Computed values

MVS predicts that Cu2HgCl2Br2 in C2, No. 5 has a computed smallest direct gap of 0.708 eV. HSE06 gives Sc2PbSnO6 in R-3, No. 148 a computed smallest direct gap of 4.615 eV. HSE06 predicts that half-Heusler HfPtGe has a computed smallest direct gap of 2.075 eV. r2SCAN gives rhombohedral KNbO3 in R3m (+1% biaxial strain in the (10-10) plane, other dimensions held) a computed smallest direct gap of 3.776 eV. DSH+SOC gives KNaCdS2 in P2/c, No. 13 (lattice fixed to that of KAgCdS2) a computed smallest direct gap of 3.415 eV. PBEsol predicts that ordered RbGaSi0.5Ge0.5 in P-6m2, No. 187 ((0001) plane strained biaxially by +2%) (remark: doubtful: the gap is so narrow that the bands may be crossed or inverted) has a computed smallest direct gap of 0.017 eV. HSE06 gives CsO in Cmce (+1.5% uniaxial strain along [010]) a computed smallest direct gap of 3.258 eV. DD-RSH-CAM predicts that ordered Na0.8K0.2I in Immm, No. 71 has a computed smallest direct gap of 5.990 eV. MN15 predicts that tantalum pentoxide in Pmmn, No. 59 (-3% axial strain in the [010] direction) has a computed smallest direct gap of 6.347 eV. In experiments on unstrained Ta2O5 (Amm2), the band gap is 4.0 eV (powder, diffuse reflectance). revPBE0 predicts that SrB2Te4 in Cccm, No. 66 has a computed smallest direct gap of 1.858 eV. LDA gives calcium metaantimonate in C2/m, No. 12 a computed smallest direct gap of 1.547 eV. mTASK predicts that InGeO3 in P-31m has a computed smallest direct gap of 3.104 eV. HSE06 gives ordered Si0.5Ge0.375Sn0.125 in Cm, No. 8 ((001) plane strained biaxially by -3%) (remark: doubtful) a computed smallest direct gap of 0.735 eV. HSE06 predicts that Na2SnCd2Te4 in C2/m, No. 12 has a computed smallest direct gap of 1.518 eV. PBEsol gives alpha-GeTe in R3m a computed smallest direct gap of 0.538 eV. HLE17 predicts that ZrSnO4 in I-4m2, No. 119 has a computed smallest direct gap of 3.953 eV. r2SCAN+D3(BJ) gives RbHgBiF6 in P312, No. 149 a computed smallest direct gap of 3.869 eV. PBEsol predicts that magnesium metavanadate in C2/m, No. 12 (-2.4% axial strain in the [100] direction) (remark: doubtful: a label or description may not fit the structure that was computed) has a computed smallest direct gap of 2.742 eV. LAK gives Zn2SiO4 in I-42m (+1% uniaxial strain along [001], other dimensions held) a computed smallest direct gap of 3.908 eV. Measurements on unstrained Zn2SiO4 (willemite, R-3) find a band gap of 5.4 eV. SOGGA gives LaAgZnAs2 in P3m1, No. 156 a computed smallest direct gap of 0.286 eV. HSE06 gives post-perovskite MgGeO3 in Cmcm (+1% biaxial strain in the (100) plane, other dimensions held) a computed smallest direct gap of 4.580 eV. In experiments on unstrained MgGeO3 (Pbca), the optical gap is 5.68 eV (polycrystal, 295 K, diffuse reflectance). r2SCANh predicts that TeP2O6F2 in P-3 (-1% biaxial strain in the (0001) plane) has a computed smallest direct gap of 5.121 eV. HSE06 predicts that lead(II) oxide in I4/m, No. 87 (under +3.6% shear between [100] and [001]) has a computed smallest direct gap of 2.387 eV. Measurements on unstrained PbO (P4/nmm) find a smallest direct gap of 2.84 eV (300 K, optical absorption). HSE06+D3(BJ) gives NbOCl2Br in C2/m, No. 12 a computed smallest direct gap of 3.211 eV. HSE06 predicts that chalcostibite copper antimony disulfide (+1% axial strain in the [001] direction) has a computed smallest direct gap of 1.615 eV. Experimentally, unstrained CuSbS2 (Pnma) has a smallest direct gap of 1.45 eV (powder, diffuse reflectance). HSE06 predicts that NaTaN2 in I-42d, No. 122 has a computed smallest direct gap of 3.858 eV. DD-r2SCANH predicts that silver thioarsenate in I-42m, No. 121 has a computed smallest direct gap of 1.556 eV. HISS predicts that In2GaAlSe4 in C2 (+4.5% biaxial strain in the (001) plane) has a computed smallest direct gap of 2.399 eV. HISS+SOC gives MgLi2SnTe4 in I-4, No. 82 a computed smallest direct gap of 2.290 eV and a hole mass (harmonic mean over directions) of 0.404 m_e. PBEsol gives strontium indate in Pnma, No. 62 ((001) plane strained biaxially by +1.6%) a computed smallest direct gap of 1.862 eV. Experimentally, unstrained SrIn2O4 (orthorhombic, Pnma) has a band gap of 3.67 eV (powder, diffuse reflectance). DD-PBE0 gives ordered Cs0.8K0.2F in I4, No. 79 a computed smallest direct gap of 10.28 eV. AM05 gives ordered CaS0.5Se0.5 in P4/mmm, No. 123 (lattice fixed to that of Sr2SSe) a computed smallest direct gap of 2.444 eV.